Simulation summary

According to HISS, cubic SnHg₃S₄ (space group P4̄3m) has a theoretical minimum direct band gap of 1.823 eV and a hole effective mass mh* harmonically averaged over directions of 0.921 m_e.
According to DFT (r2SCAN), cubic In₂Ge (space group Fm3̄m) (remark: doubtful) has an average DOS within approximately ±0.2 eV of the Fermi level of 0.229 states/eV per atom.
According to DFT-LDA, monoclinic NbO₂ (space group C2/m) has an average DOS within approximately ±0.4 eV of the Fermi level of 0.297 states/eV per atom.
At the hybrid DFT (HSE06) level, orthorhombic ZnSnBi₂ (space group Pmmn) (-2% uniaxial strain along [001]) shows an average DOS within approximately ±0.2 eV of the Fermi level of 0.378 states/eV per atom.
In the lab, unstrained Y2O3 (Ia-3) shows a volume of 14.81 Å³/atom (diffraction). According to hybrid DFT (HSE06), A-type Y2O3 (space group P-3m1) (-1.2% uniaxial strain along [1-100]) has a V/N of 13 Å³/atom.
According to HSEsol, orthorhombic Fe₅Pt₄Ni (space group Pmmm) has a net spin moment of 1.9 Bohr magnetons per atom.
According to EAM (force field), tetragonal Au₄Ag₅ (space group I4/mmm) has a lowest optical phonon frequency at Γ (imaginary shown as negative) of 70.92 1/cm.
At the DFT-LDA level, rhombohedral Hg₃S₂Se (space group R3m) shows a formation energy of -0.2 eV atom⁻¹.